Computed values

- CsRb<sub>4</sub>I<sub>5</sub> (space group Immm, No. 71), (1 0 0) face, 7.8-Å-thick slab: optB88-vdW calculated minimum direct band gap 2.963 eV
- Sr<sub>3</sub>Ca<sub>3</sub>As<sub>4</sub>P<sub>2</sub> (space group P-62m, No. 189): DFT (PBEsol) E<sub>f</sub> -1.1 eV/atom
- RuO2 (space group C2/m): DFT (r2SCAN) E<sub>f</sub> -1.1 eV/atom; vs experiment: RuO2 (tetragonal, P42/mnm): formation enthalpy -305 kJ/mol (298 K)
- KCdFBrCl (space group Pm, No. 6): DFT (PBEsol) E<sub>f</sub> -1.8 eV/atom
- VNiGe (space group P2<sub>1</sub>/m, No. 11), (0 1 0) face, 6.1-Å-thick slab: r2SCAN+rVV10 electronic density of states near the Fermi level (within about 0.2 eV) 0.880 states/eV per atom
- BiGaO<sub>3</sub> (space group Pcca, No. 54), (0 0 1) face, 14.9-Å-thick slab: HISS ionization energy 5.9 eV
- Hf<sub>4</sub>ZrSe<sub>8</sub>Te<sub>2</sub> (space group P3m1, No. 156), neutral missing selenium atom (v<sub>Se</sub>) (site 5 of 8), 45-atom simulation cell: HSE06+D3(BJ) electronic density of states near the Fermi level (within about 0.4 eV) 0.221 states/eV per atom
- YCu<sub>4</sub>Ga (space group Cmmm, No. 65), neutral gallium antisite on the copper site (Ga<sub>Cu</sub>) (8-fold site), 36-atom host supercell, chemical potentials taken from the elemental phases: DFT (r2SCAN) formation energy E<sub>f</sub> -0.5 eV
- BaAl<sub>2</sub>S<sub>4</sub> (space group I422, No. 97), (1 0 0) face, 11.5-Å-thick slab: BEEF-vdW (remark: doubtful: it includes the strain energy of another functional's geometry) surface energy per unit area 0.3 J/m^2
- Pt6Cu5Al (space group Cmmm), (010) surface, 11.7 Å film: MACE-MPA-0 (machine-learned potential) surface energy per unit area 1.7 J/m^2
- ScNbC<sub>2</sub> (space group P6<sub>3</sub>/mmc, No. 194): DFT (PBEsol) electronic density of states near the Fermi level (within about 0.2 eV) 0.166 states/eV per atom, isotropic shear modulus μ (Hill approximation) 146.9 GPa, Hill Young's modulus E<sub>H</sub> 364.8 GPa, C<sub>11</sub> 431.8 GPa, C<sub>12</sub> 110.7 GPa, C<sub>13</sub> 172.2 GPa
- Co3CuS8 (space group R-3), Sn substituting for Co, 1 in 6: hybrid DFT (HSE06) total spin moment m<sub>s</sub> of the cell 5 Bohr magnetons, maximum site-projected spin moment 1.534 Bohr magnetons
- LaSb<sub>2</sub> (space group P2<sub>1</sub>/c, No. 14), (0 1 0) face, 3.6-Å-thick slab: DFT (r2SCAN) work function Φ 3.4 eV
- RhNiCu2 (space group I-4m2): PET-OMat-S (machine-learned potential) minimum optical phonon frequency ω<sub>min</sub> at the Γ point (imaginary modes negative) 161.4 1/cm
- La<sub>2</sub>SnO<sub>5</sub> (space group Pbam, No. 55): r2SCAN+rVV10 atomic volume 13 Å³ per atom
- MgZn2O3 (space group Cc): hybrid DFT (HSE06) calculated minimum direct band gap 3.233 eV; vs experiment: MgZn2O3 (alloy, P63mc): band gap 3.99 eV (film, optical transmission)
- Y<sub>2</sub>Pt<sub>3</sub>PdGa<sub>4</sub> (space group C222, No. 21): DFT (r2SCAN) a-axis lattice constant 5.841 angstrom, cell length b 5.851 angstrom, length of lattice vector c 10.71 angstrom
- SrZnOTe (space group P63mc): DFT (PBEsol) m<sub>e</sub>* 0.19 m_0
- NbMoS<sub>3</sub>Se (space group P1, No. 1), chlorine-on-selenium substitution (Cl<sub>Se</sub>), substitution level 1/6: r2SCAN+D3(BJ) electronic density of states near the Fermi level (within about 0.4 eV) 0.451 states/eV per atom
- tetragonal SrTiO<sub>3</sub>, molybdenum-on-titanium substitution (Mo<sub>Ti</sub>), substitution level 1/8: PBEsol+SOC (remark: doubtful) total spin moment m<sub>s</sub> of the cell 0.438 Bohr magnetons, maximum site-projected spin moment 0.286 Bohr magnetons, maximum absolute site-resolved orbital moment m<sub>orb</sub> 0.118 Bohr magnetons
- ε-TaN (space group P-62m, No. 189): optPBE-vdW electronic density of states near the Fermi level (within about 0.4 eV) 0.111 states/eV per atom
- Ga<sub>3</sub>Al<sub>2</sub>BAs<sub>6</sub> (space group P3m1, No. 156), neutral missing arsenic atom (v<sub>As</sub>) (site 2 of 6), 48-atom simulation cell: DFT (r2SCAN) average outward breathing displacement of the defect's nearest neighbours -0.212 angstrom, largest host-atom relaxation distance 0.408 angstrom
- Ta<sub>7</sub>Mo (space group R-3m, No. 166), neutral missing tantalum atom (v<sub>Ta</sub>) (next to 14 Ta), 32-atom simulation cell: DFT (r2SCAN) (remark: doubtful: the result may have an error that comes from the set-up or the analysis) average outward breathing displacement of the defect's nearest neighbours -0.035 angstrom
- ScAgGe (space group P-6m2), (11-20) surface, 10.8 Å film: hybrid DFT (HSE06) calculated E<sub>gap</sub> 0.0 eV
- CuCd2InS4 (space group I-42m): hybrid DFT (HSE06) m<sub>e</sub>* 0.16 m_0
- AgGaTe<sub>2</sub> (space group I-42d, No. 122): DFT (PBEsol) calculated E<sub>gap</sub> 0.3 eV; vs experiment: band gap 1.32 eV
- LaNiO<sub>3</sub> (space group R-3c, No. 167), iron-on-nickel substitution (Fe<sub>Ni</sub>), substitution level 1/8: DFT (r2SCAN) (remark: doubtful: the cells may be in different spin or electronic states, so their differences needn't come from the stated change) a-axis lattice constant 5.472 angstrom, length of lattice vector c 13.12 angstrom, mean distance between the dopant and its 6 nearest neighbours 1.912 angstrom, volume change per atom 2.028 %
- Zr<sub>2</sub>Se<sub>3</sub>Te (space group Cm, No. 8), nanosheet, 2 monolayers: HSE06+D3 calculated minimum direct band gap 0.548 eV
- Ba<sub>2</sub>Cu<sub>4</sub>GeSb<sub>3</sub> (space group P-4m2, No. 115), neutral missing copper atom (v<sub>Cu</sub>) (site 3 of 3), 30-atom simulation cell: DFT (r2SCAN) average outward breathing displacement of the defect's nearest neighbours 0.079 angstrom, largest host-atom relaxation distance 0.185 angstrom
- NiRhF<sub>6</sub> (space group R-3, No. 148), (10-10) face, 5.7-Å-thick slab: DFT (r2SCAN) maximum site-projected spin moment 1.774 Bohr magnetons
- Cd<sub>2</sub>Zn<sub>2</sub>Se<sub>3</sub>Te (space group R3m, No. 160), (11-20) face, 8.4-Å-thick slab: hybrid DFT (HSE06) average nearest-neighbor distance 2.517 angstrom, z<sub>max</sub> − z<sub>min</sub> of the slab's atomic positions 6.960 angstrom, separation of the closest pair of atoms 2.402 angstrom
- Sc<sub>4</sub>CoPd<sub>2</sub>Zn (space group R-3m, No. 166): r2SCAN+rVV10 electronic density of states near the Fermi level (within about 0.4 eV) 0.597 states/eV per atom